With PET-OMat-S (machine-learned potential), we obtain for Na2LiBi3ZrS8 (C2/m) a cell volume per atom of 24.6 Å^3/atom. With r2SCAN, we obtain for Bi2AlS4I (C2/m) (+1% isotropic strain within the (001) plane) a cell volume per atom of 26.8 Å^3/atom. In experiments on C12H16Cl4N2O6Pt (P-1) at ambient pressure, the volume is 11.36 Å³/atom (173 K, diffraction). With rVV10, we obtain for C12H16Cl4N2O6Pt (P-1) (2 GPa) a cell volume per atom of 10.1 Å^3/atom. With MACE-MPA-0+D3(BJ) (machine-learned potential), we obtain for InAl5As4P2 (P3m1) a cell volume per atom of 22.8 Å^3/atom. When C4N5S3 (P-1) at ambient pressure is measured, the volume is 13.91 Å³/atom (293 K, diffraction). With rVV10, we obtain for C4N5S3 (P-1) (1 GPa) a cell volume per atom of 12.9 Å^3/atom. Calculations on Ni4Ru3Al (Pmmm) with r2SCAN yield a cell volume per atom of 12.0 Å^3/atom. With r2SCAN, we obtain for Sr2ZnPBi (P21/m) a cell volume per atom of 31.1 Å^3/atom. With PBEsol, we obtain for CoCu5Pd3 (Imm2) (5 GPa) a cell volume per atom of 12.1 Å^3/atom. With MEAM (force field), we obtain for Pt5Ni2 (I4/mmm) (+0.5% [110] uniaxial strain) a cell volume per atom of 13.9 Å^3/atom. Calculations on LiSc4Co2 (R-3m) with HSE06 (remark: doubtful: it relaxed to a cell whose proportions differ from the given one's by over 8%) yield a cell volume per atom of 17.8 Å^3/atom. Calculations on IrCo2PtSi4 (Pmmm) with r2SCAN yield a cell volume per atom of 12.3 Å^3/atom. Calculations on SnSi2O6 (C222) (+2.4% isotropic strain within the (001) plane) with r2SCAN yield a cell volume per atom of 16.4 Å^3/atom. With r2SCAN, we obtain for Rb4HfS4 (I-42m) (1 GPa) a cell volume per atom of 39.3 Å^3/atom. Calculations on CsRb3Na2Li2Te4 (Fmm2) with PBEsol yield a cell volume per atom of 34.9 Å^3/atom. With PBEsol, we obtain for Ba2SrIn2As4 (C2/m) (+2.4% isotropic strain within the (001) plane) a cell volume per atom of 30.0 Å^3/atom. Calculations on In5AlP4As2 (P3m1) (+2% isotropic strain within the (11-20) plane) with HSE06 yield a cell volume per atom of 26.4 Å^3/atom.